According to PBEsol, MgNbPd6 intermetallic in P4/mmm (remark: without LO-TO splitting) has a top optical phonon of 261 cm⁻¹. According to r2SCAN, strontium zinc lead sulfide (Sr2ZnPbS4) in P2/m has a calculated band gap of 1.88 eV. At the MACE-MPA-0 (machine-learned potential) level, Ti3Ga intermetallic in Pm-3n shows a volume of 16.1 Å³ per atom. Experimentally, Ti3Ga (P63/mmc) has a volume of 16.54 Å³/atom (diffraction). According to MACE-MPA-0 (machine-learned potential), HfNi2Cu intermetallic in I4/mmm has a lowest optical phonon at the zone centre (negative if imaginary) of 122.2 cm⁻¹. At the PBEsol level, cupric oxide (CuO) in P4_2/mmc shows a resistivity times mean free path, ρλ (in the basal plane) of 15.73 10⁻¹⁶ Ω m² and a resistivity times mean free path, ρλ (along c) of 8.010 10⁻¹⁶ Ω m². According to HSE06, zirconium nickel boride (ZrNiB4) in Cmmm has a calculated band gap of 0.00 eV. At the LDA level, MoWO4Cl4 in Pm shows an energy of mixing from WO2Cl2 and MoO2Cl2 in the Pmc21 structure of 1.775 meV/atom and a highest zone-centre vibration of the computed cell of 994.7 cm⁻¹. At the r2SCAN level, zirconium tungsten cobalt silicide (ZrWCoSi2) in I-4m2 (under biaxial strain of -3% in the (110) plane) shows a strain normal to the (110) plane of 2.519 %. At the r²SCAN+rVV10 level, MgFe2O3 in C2/m (at 3 GPa) (remark: not the ground state) shows a largest spin moment on one atom of 3.479 μB. According to HISS, Hf3TiSe5Te3 in P3m1 (at 4 GPa) has a density of states within about 0.4 eV of the Fermi level of 0.164 states/eV per atom. At the SevenNet-0 (machine-learned potential) level, MoCo3 intermetallic in Pmmn shows a lowest optical phonon at the zone centre (negative if imaginary) of 114.7 cm⁻¹. According to r2SCAN, alpha-cristobalite germanium dioxide in P4_12_12 (under biaxial strain of -1% in the (100) plane) has a lattice constant c of 7.042 Å, a density of 4.004 g/cm³, a mean distance to the nearest neighbour of 1.744 Å, a shortest distance from Ge to its first shell of neighbours of 1.744 Å, a longest distance from Ge to its first shell of neighbours of 1.746 Å and a strain normal to the (100) plane of 0.281 %. When unstrained GeO2 (phase not stated) is measured, the density is 4.28 g/cm³. When unstrained GeO2 (α-cristobalite type, P41212) is measured, a = 4.99, c = 7.06 Å. According to HSE06+BSE, lithium fluoride (LiF) in P6_3/mmc has a binding energy of the lowest direct exciton of 2.222 eV, an energy of the lowest bright exciton of 7.658 eV and a refractive index at 589 nm with excitons of 1.432. Measurements on LiF (Fm-3m) find an exciton binding of 1.6 eV (an estimate from experimental data aided by calculation) and a refractive index of 1.445 (single crystal, at 193.5 nm). At the MS2 level, TiRh3 intermetallic in Pm-3m (uniaxially strained by -1.5% along [111]) shows a density of states within about 0.2 eV of the Fermi level of 0.764 states/eV per atom and a mean Fermi velocity of 4.474 10⁵ m/s. At the r²SCAN+rVV10 level, calcium lanthanum tantalum oxide (Ca2LaTaO6) in R-3 (under biaxial strain of +1.6% in the (0001) plane) shows a volume of 14.6 Å³ per atom. According to MACE-MPA-0 (machine-learned potential), BaAu3Ag2 intermetallic in P6/mmm has an elastic constant C44 of 21.45 GPa, a Poisson's ratio (Hill average) of 0.351, a longitudinal speed of sound in a polycrystal of 2.836 km/s, a transverse speed of sound in a polycrystal of 1.357 km/s and an elastic Debye temperature of 159.7 K. According to PET-OMat-S (machine-learned potential), In6Bi3Pt intermetallic in Cm (remark: doubtful: it relaxed to a cell whose proportions differ from the given one's by over 8%) has a transverse speed of sound in a polycrystal of 1.055 km/s and an elastic Debye temperature of 113.0 K. According to HSE06, calcium nickel gold nitride (Ca2NiAuN) in P4/mmm has a lowest optical phonon at the zone centre (negative if imaginary) of 43.18 cm⁻¹. According to MS0, calcium scandate (CaSc2O4) in Fd-3m has a hole mass (harmonic mean over directions) of 1.635 m_e. According to PBEsol+D3(BJ), indium aluminum nitride (In2AlN3) in P3m1 (under an applied pressure of 5 GPa) has a volume of 13.0 Å³ per atom. At the PBEsol level, Mn3Ga2Al in Cmmm shows a longitudinal speed of sound in a polycrystal of 6.009 km/s, a transverse speed of sound in a polycrystal of 3.362 km/s and an elastic Debye temperature of 477.1 K. At the PET-OMAD-S (machine-learned potential) level, tantalum titanium vanadium carbide (Ta3TiV2C6) in P3m1 shows a bulk modulus of 289 GPa. According to DD-r²SCANH, chalcopyrite silver gallium selenide in I-42d has a calculated smallest direct gap of 1.555 eV. Measurements on it find a band gap of 1.8 eV (chalcopyrite, 298 K, direct). At the HSE06 level, tin selenide (Sn2Se) in P6_3/mmc (remark: without LO-TO splitting) shows a top optical phonon of 143 cm⁻¹.